DFT results

| compound | space group | case | lab value | method | result |
|---|---|---|---|---|---|
| A15 Nb₃Ga | No. 223 | - | a = 5.163 Å | r2SCAN | density 8.415 g/cm³; mean distance to the nearest neighbour 2.657 Å; lattice constant a 5.162 Å; mean distance from the Nb site to its 14 nearest neighbours 2.999 Å |
| bromellite (beryllium oxide) | - | - | density 3000 kg/m³ (300 K), a = 2.698 Å | PBEsol | density 3.014 g/cm³; mean distance to the nearest neighbour 1.646 Å; lattice constant a 2.696 Å; lattice constant c 4.378 Å; mean distance from the Be site to its 4 nearest neighbours 1.648 Å |
| InAl₂Sb₃ | No. 119 | - | - | PBEsol | density 4.769 g/cm³; mean distance to the nearest neighbour 2.700 Å; lattice constant a 4.446 Å; lattice constant c 18.81 Å; mean distance from the Sb site to its 4 nearest neighbours 2.721 Å |
| BAlN₂ | No. 26 | - | - | PBEsol | density 3.396 g/cm³; mean distance to the nearest neighbour 1.657 Å; lattice constant a 2.817 Å; lattice constant b 5.014 Å; lattice constant c 4.556 Å; mean distance from the B site to its 4 nearest neighbours 1.620 Å |
| hexagonal diamond Si | P63/mmc | - | a = 3.8, c = 6.28 Å (δ-Si, α-La type, decompressed from β-Si); Si (Fd-3m): density 2329 kg/m³ (293 K) | PBEsol | density 2.326 g/cm³; mean distance to the nearest neighbour 2.348 Å; lattice constant a 3.826 Å; lattice constant c 6.326 Å; shortest distance from Si to another atom 2.348 Å |
| osmium disulfide | No. 136 | - | OsS2 (cubic, Pa-3): density 9.47 g/cm³ | r2SCAN | density 8.070 g/cm³; mean distance to the nearest neighbour 2.322 Å; lattice constant a 5.330 Å; lattice constant c 3.685 Å; mean distance from the S site to its 3 nearest neighbours 2.336 Å |
| Hf₂ZrC₂N | No. 164 | - | - | PBEsol | density 11.07 g/cm³; mean distance to the nearest neighbour 2.275 Å; lattice constant a 3.251 Å; lattice constant c 7.971 Å; mean distance from the Zr site to its 6 nearest neighbours 2.337 Å |
| sodium telluride | No. 225 | +0.8% uniaxial strain along [110] | unstrained Na2Te (Fm-3m): density 2.9 g/cm³ | PBEsol | density 3.025 g/cm³; mean distance to the nearest neighbour 3.133 Å; shortest distance from Te to its first shell of neighbours 3.133 Å; longest distance from Te to its first shell of neighbours 3.147 Å; mean transverse strain -0.200 % |
| AuGaPAs | No. 156 | - | - | PBEsol | density 7.181 g/cm³; mean distance to the nearest neighbour 2.381 Å; lattice constant a 3.820 Å; lattice constant c 6.816 Å; mean distance from the Au site to its 4 nearest neighbours 2.425 Å |
| Cu₂InScO₄ | No. 166 | - | - | PBEsol | density 5.545 g/cm³; mean distance to the nearest neighbour 1.900 Å; lattice constant a 3.256 Å; lattice constant c 34.33 Å; mean distance from the Sc site to its 6 nearest neighbours 2.125 Å |
| Cd₃STe₂ | No. 119 | - | - | PBEsol | density 5.606 g/cm³; mean distance to the nearest neighbour 2.685 Å; lattice constant a 4.451 Å; lattice constant c 18.67 Å; mean distance from the Cd site to its 4 nearest neighbours 2.720 Å |
| Heusler ScPd₂Sn | No. 225 | - | a = 6.503 Å (diffraction) | PBEsol | density 9.125 g/cm³; mean distance to the nearest neighbour 2.813 Å; lattice constant a 6.496 Å; mean distance from the Sc site to its 8 nearest neighbours 2.813 Å |